## LaY (R3m, no. 160)
r²SCAN results
length of lattice vector a: 3.701 angstrom
unit cell dimension c: 53.33 angstrom

## PtSn4 (Ccce, no. 68)
PBEsol results
length of lattice vector a: 6.421 angstrom
b-axis length: 11.41 angstrom
unit cell dimension c: 6.380 angstrom
volumetric mass density: 9.523 g/cm3
nearest-neighbor distance averaged over all atoms: 2.787 angstrom
closest atom–atom distance: 2.787 angstrom
experiment: a = 6.404, b = 11.309, c = 6.365 Å (single crystal, 100 K, single-crystal X-ray diffraction, on the paper's own axes)

## wakefieldite (YVO4)
PBEsol results
length of lattice vector a: 7.111 angstrom
unit cell dimension c: 6.242 angstrom
experiment: a = 7.105, c = 6.29 Å (wakefieldite)

## Sr2Ag5Zn5 (P6mm, no. 183)
PBE results
length of lattice vector a: 5.742 angstrom
unit cell dimension c: 8.751 angstrom

## WMoSe4 (P-6m2, no. 187), Sb-for-Mo substitution, substituted fraction x = 1/4
rev-vdW-DF2 results
length of lattice vector a: 3.394 angstrom
unit cell dimension c: 12.86 angstrom
mean dopant–neighbour distance over the 6 closest atoms: 2.683 angstrom
atomic volume change ΔΩ/Ω0: 4.037 %

## InAl2N3 (Cm, no. 8)
r²SCAN results
length of lattice vector a: 12.00 angstrom
b-axis length: 9.698 angstrom
unit cell dimension c: 7.715 angstrom

## Ge3C (Cm, no. 8), Al-for-Ge substitution (site 7 of 9), 3.7% Al-doped
PBE results
length of lattice vector a: 12.14 angstrom
b-axis length: 3.591 angstrom
unit cell dimension c: 10.68 angstrom
average distance from the impurity site to its closest neighbour: 1.986 angstrom
atomic volume change ΔΩ/Ω0: -0.654 %

## MnZrO3 (R-3)
PBEsol results
length of lattice vector a: 5.392 angstrom
unit cell dimension c: 14.24 angstrom

## Au2P3 (C2/m, no. 12)
r²SCAN results
length of lattice vector a: 5.888 angstrom
b-axis length: 14.44 angstrom
unit cell dimension c: 4.729 angstrom
volumetric mass density: 8.440 g/cm3
nearest-neighbor distance averaged over all atoms: 2.262 angstrom
lattice parameter β (conventional cell): 107.6 °
experiment: a = 5.863, b = 14.439, c = 4.674 Å (X-ray diffraction, on the paper's own axes)

## BaIr2P2 (I4/mmm, no. 139)
PBEsol results
length of lattice vector a: 3.938 angstrom
unit cell dimension c: 12.55 angstrom
experiment: a = 3.946, c = 12.572 Å (ThCr2Si2-type tetragonal, ceramic, 300 K, powder XRD)

## TiAl4 (C2/m, no. 12)
PBE results
length of lattice vector a: 9.759 angstrom
b-axis length: 3.277 angstrom
unit cell dimension c: 6.837 angstrom
volumetric mass density: 3.186 g/cm3
nearest-neighbor distance averaged over all atoms: 2.708 angstrom
lattice parameter β (conventional cell): 132.0 °

## rokühnite (H4FeO2Cl2), N-for-O substitution, 12.5% N-doped
PBE results
length of lattice vector a: 7.957 angstrom
b-axis length: 8.527 angstrom
unit cell dimension c: 3.625 angstrom
mean dopant–neighbour distance over the 2 closest atoms: 1.020 angstrom
atomic volume change ΔΩ/Ω0: -0.526 %